Computed values

According to LDA+U, strontium gold oxide (SrAuO2) in P4/mmm, no. 123 has a cell volume per atom of 14.5 A^3/atom.
At the r²SCAN0 level, LaTlInSbSe4 in P2/m, no. 10 shows a cell volume per atom of 30.2 A^3/atom.
At the DFT (PBEsol) level, Mg2Nb2Sc intermetallic in I4/mmm, no. 139 shows a cell volume per atom of 19.5 A^3/atom.
At the BEEF-vdW level, Hf2MoPt intermetallic in P4/mmm, no. 123 shows a cell volume per atom of 18.4 A^3/atom.
When Te (P3121) is measured, the volume is 33.94 Å³/atom (diffraction). According to DFT (PBEsol), Te in Pm-3m has a cell volume per atom of 31.3 A^3/atom.
According to Stillinger-Weber (force field), zinc cadmium telluride (Zn2CdTe3) in Cmc21, no. 36 has a cell volume per atom of 30.1 A^3/atom.
At the SevenNet-0 (machine-learned potential) level, CoCu2Ti4 intermetallic in R-3m, no. 166 shows a cell volume per atom of 15.0 A^3/atom.
At the DFT (r2SCAN) level, MgGa2SiAs4 in Ama2 shows a cell volume per atom of 23.2 A^3/atom.
In the lab, AgGaTe2 (I-42d) at ambient pressure shows a volume of 29.51 Å³/atom (diffraction). According to DFT (r2SCAN), chalcopyrite silver gallium telluride (under an applied pressure of 2 GPa) has a cell volume per atom of 29.5 A^3/atom.
At the DFT (r2SCAN) level, U2Pt2Sn intermetallic in P4/mbm, no. 127 (remark: doubtful) shows a cell volume per atom of 22.6 A^3/atom.
According to BEEF-vdW, vanadium gallium boride (V2GaB) in P63/mmc, no. 194 has a cell volume per atom of 12.6 A^3/atom.
According to hybrid DFT (HSE06), Cs4Ag2PBi in Amm2, no. 38 has a cell volume per atom of 40.6 A^3/atom.
Experiment gives NiTiO3 (R-3) a volume of 10.08 Å³/atom (diffraction). According to MACE-MPA-0 (machine-learned potential), ilmenite nickel(II) titanate (remark: not the ground state) has a cell volume per atom of 10.4 A^3/atom.
At the MACE-MPA-0 (machine-learned potential) level, W2Ru2Cu3Ni intermetallic in Pmmm, no. 47 shows a cell volume per atom of 13.3 A^3/atom.
According to PET-OMat-S (machine-learned potential), TiTa2Mo intermetallic in F-43m, no. 216 has a cell volume per atom of 17.2 A^3/atom.
According to DFT (PBEsol), Sc2Al3BN6 in R3, no. 146 has a cell volume per atom of 10.6 A^3/atom.